SnSi3O8 (Fmm2) by rigid-ion Morse (force field) → V/N 20.4 Å^3/atom
SrCu3Mn4O12 (Im-3, #204) by PBE+U → V/N 10.3 Å^3/atom
MnCoSn4 (I422, #97) by DFT (PBE) (remark: doubtful) → V/N 19.4 Å^3/atom
α-germanium monotelluride (R3m, #160), pressurized to 1.5 GPa by SCAN → V/N 25.8 Å^3/atom; vs experiment: GeTe (Fm-3m) at ambient pressure: volume = 26.81 Å³/atom (diffraction)
Hf3ZrTi2N6 (P-1, #2), under biaxial strain of -0.8% in the (001) plane by PET-OMat-S (machine-learned potential) → V/N 11.0 Å^3/atom
InAlN2 (Pmn21), -1.5% biaxial strain in the (001) plane by DFT (PBE) → V/N 12.8 Å^3/atom
Pb2SnTiO6 (P4/mmm, #123) by PET-OMAD-S (machine-learned potential) → V/N 12.8 Å^3/atom
ScAlSb2 (P4/mmm, #123) by DFT-LDA → V/N 23.5 Å^3/atom
InScO3 (R-3c, #167) by r2SCAN meta-GGA → V/N 12.3 Å^3/atom
HfO2 (P42/nmc), -1% biaxial strain in the (001) plane by MACE-MPA-0 (machine-learned potential) → V/N 11.1 Å^3/atom; vs experiment: unstrained HfO2 (P21/c): volume = 11.53 Å³/atom (diffraction)
BaMoS3 (P63/mmc, #194), under biaxial strain of +0.8% in the (11-20) plane by SevenNet-l3i5 (machine-learned potential) → V/N 23.1 Å^3/atom
Zr3N2O3 (Cmc21), -1% biaxial strain in the (100) plane by MACE-MPA-0 (machine-learned potential) → V/N 14.7 Å^3/atom
Ta (Im-3m), +2.4% uniaxial strain along [110] by BLYP → V/N 18.9 Å^3/atom; vs experiment: unstrained Ta (Im-3m): volume = 18.01 Å³/atom (diffraction)
sodium (Im-3m, #229) by DFT (PBE) → V/N 37.1 Å^3/atom; vs experiment: volume = 37.71 Å³/atom (5 K, diffraction)
ordered Zr0.25Ti0.75O2 (C222, #21) by SevenNet-l3i5 (machine-learned potential) → V/N 12.5 Å^3/atom
Ga4SnO8 (C2/m, #12), under biaxial strain of +1.5% in the (100) plane by MACE-MPA-0 (machine-learned potential) → V/N 12.2 Å^3/atom